NpSr2Rb2O6 (C2/m, No. 12); r²SCAN+U; volume per atom 20.0 Å3/atom
La4Sb3As (Cmmm, No. 65); r²SCAN+rVV10; volume per atom 33.5 Å3/atom
C16H19NO2 (P21); r²SCAN+rVV10; volume per atom 8.5 Å3/atom
Mg3Ca5Sr (P6_3/mcm, No. 193); r²SCAN; volume per atom 36.6 Å3/atom
Zn2RuLa2 (C2/m, No. 12); r²SCAN; volume per atom 24.3 Å3/atom
TiAg2I6O18 (R-3, No. 148); r²SCAN; volume per atom 14.5 Å3/atom [measured: volume 14.42 Å³/atom (293 K, diffraction)]
C11H8BrNO3 (P-1, No. 2); r²SCAN+rVV10; volume per atom 10.6 Å3/atom [measured: volume 11.15 Å³/atom (93 K, diffraction)]
PdK2Cl4 (P4/mmm, No. 123); r²SCAN+rVV10; volume per atom 28.1 Å3/atom [measured: volume 28.77 Å³/atom (diffraction)]
Pt3IrCo2 (Cmmm, No. 65); r²SCAN; volume per atom 13.9 Å3/atom
In2Mg5 (Cmcm, No. 63); r²SCAN; volume per atom 22.7 Å3/atom
ZrBaGeO5 (C2/c, No. 15); r²SCAN; volume per atom 15.0 Å3/atom
AlCr8Nb3 (P3m1, No. 156); r²SCAN; volume per atom 13.5 Å3/atom
InAg2Ca (P6_3/mmc, No. 194); r²SCAN; volume per atom 22.7 Å3/atom
Sr2TeO5 (Cmcm); r²SCAN; volume per atom 17.0 Å3/atom
LuEuS2 (R-3m, No. 166); r²SCAN; volume per atom 21.8 Å3/atom
Tm2DyN3 (P-3m1, No. 164); r²SCAN; volume per atom 14.0 Å3/atom